## Ga$_{3}$Al$_{5}$P$_{2}$As$_{6}$ (space group #160), $\mathrm{In_{Al}}$ (site 4 of 5), 1 in 15
DFT-HSE06 results
computed widest gap near the Fermi level: 1.841 eV
computed gap between filled and empty levels: 1.841 eV

## bismuth orthosilicate (space group #220), $\mathrm{Cu_{Bi}}$, 1 in 8
HISS results
computed widest gap near the Fermi level: 4.434 eV
computed gap between filled and empty levels: 1.460 eV
net spin moment of the cell: 2 μB
largest spin moment on one atom: 1.011 μB
observed: undoped Bi4Si3O12 (I-43d): optical gap 4.35 eV (single crystal, transmission cut-off wavelength)

## GaB$_{5}$P$_{6}$ (space group #8)
M05 results
computed widest gap near the Fermi level: 1.788 eV
computed gap between filled and empty levels: 1.788 eV

## gittinsite (CaZrSi$_{2}$O$_{7}$), $\mathrm{Ge_{Si}}$, 1 in 6
r2SCAN+D3(BJ)-ATM results
remark: doubtful: the cell isn't fully relaxed
computed widest gap near the Fermi level: 5.410 eV
computed gap between filled and empty levels: 5.410 eV